Simulation summary

* Ruddlesden–Popper Sr3Ti2O7 (space group I4/mmm): DFT-PBEsol a 3.890 Å, lattice constant c 20.25 Å [experimental value: a = 3.899, c = 20.31 Å (X-ray and neutron powder diffraction)]
* (110) monoclinic Ba8Pt3Pd2 surface (space group C2/m), 7.6 Å thin film: BEEF-vdW theoretical band-gap energy 0.00 eV
* hexagonal Ba5Ga2Al3Sn (space group P-6m2), neutral Ga on the Sn site, 44 atoms per supercell: DFT-r2SCAN average outward displacement of the defect's nearest neighbors -0.063 Å, maximum displacement of a host atom from its unrelaxed position 0.098 Å
* orthorhombic WAlO4 (space group Cmmm), substitutional Au on the W site, substituted fraction x = 1/4: r²SCAN-L (remark: doubtful: it includes the strain energy of another functional's geometry) substitution energy 6.26 eV
* (0001) rhombohedral TiMo4 surface (space group R-3m), 9.1 Å thin film: DFT-PBEsol DOS within ~0.2 eV of EF 0.787 states/eV per atom
* (11-20) rhombohedral ZnGeN2 surface (space group R3m), 4.8 Å thin film: DFT-HSE06 theoretical minimum direct band gap 1.793 eV [experimental value: bulk ZnGeN2 (Pna21): band gap = 3.2 eV (powder, diffuse reflectance at room temperature)]
* PbAl2ZrO6 (space group P-3m1): MACE-MPA-0 (machine-learned potential) enthalpy of formation -2.64 eV atom⁻¹
* orthorhombic Sc3Ni4Ge2Si2 (space group Immm): DFT-PBEsol compression modulus 147 GPa
* monoclinic CaCuAuSiSe4 (space group C2): PET-OMat-S+D3(BJ) (machine-learned potential) (remark: doubtful: the cell and its end members may not have kept one structure) alloy formation enthalpy from the I222 parent compounds CaAu2SiSe4 and CaCu2SiSe4 6.180 meV per atom
* Bi2Te3-type In2Te3 (space group R-3m), Au substituting for In, 25% Au: DFT (LDA) DOS within ~0.4 eV of EF 0.417 states/eV per atom
* Sr2Ag3GaAl4 (space group P-4m2): DFT-PBEsol DOS within ~0.4 eV of EF 0.462 states/eV per atom
* cubic Ba4CaSn3O12 (space group Im-3m), neutral O-site vacancy (next to 2 Sn), 40-atom supercell, referenced to the pure elements: DFT-PBEsol energy of formation -0.29 eV
* tetragonal CrHfCN (space group P4/mmm), substitutional Ti on the Hf site, substituted fraction x = 1/8: HISS net μ_spin per cell 0.000 μB, largest single-site spin moment (m_max) 2.654 μB
* monoclinic Sr2GdRuO6 (space group P21/c), neutral O self-interstitial, 40-atom supercell, referenced to the pure elements: DFT-r2SCAN (remark: not the ground state) energy of formation 1.11 eV
* (110) monoclinic Cu7Al3 surface (space group C2/m), 14.3 Å thin film: DFT-r2SCAN DOS within ~0.2 eV of EF 0.280 states/eV per atom
* chalcopyrite CuAlSe2, substitutional Ir on the Al site, substituted fraction x = 1/10: DFT-r2SCAN a 5.591 Å, lattice constant c 11.05 Å, avg. dopant–NN distance (4 neighbors) 2.433 Å, relative change in volume per atom -0.036 %
* monoclinic ordered CsK0.5Rb0.5Se3 (space group Cm): DFT-HSE06 mean shortest distance from Se to any other atom 2.362 Å
* ZnAlAsSe (space group R3m): PBE0 theoretical widest gap in the density of states around EF 3.044 eV, theoretical E_LUMO − E_HOMO 3.044 eV
* (010) orthorhombic LiCN surface (space group Pnma), 9.1 Å thin film: PBEsol+D3(BJ) (remark: doubtful: it includes the strain energy of another functional's geometry) γ_surf 0.29 J/m2
* tetragonal LaY2InO (space group P4/mmm), neutral O self-interstitial, 30 atoms per supercell: DFT-HSE06 DOS within ~0.4 eV of EF 0.490 states/eV per atom
* hexagonal Ba2NiSi3 (space group P-62m): HSEsol DOS within ~0.4 eV of EF 0.281 states/eV per atom
* SnMoSe3Te (space group Pm): DFT (LDA) (remark: doubtful: it includes the strain energy of another functional's geometry) enthalpy of formation -0.19 eV atom⁻¹
* orthorhombic Li2SiS3 (space group Cmc21): DFT (LDA) electron effective mass m* 0.53 m_e
* (0001) rhombohedral Fe3Pt surface (space group R-3m), 5.2 Å thin film: DFT-HSE06 net spin moment 2.44 μB per atom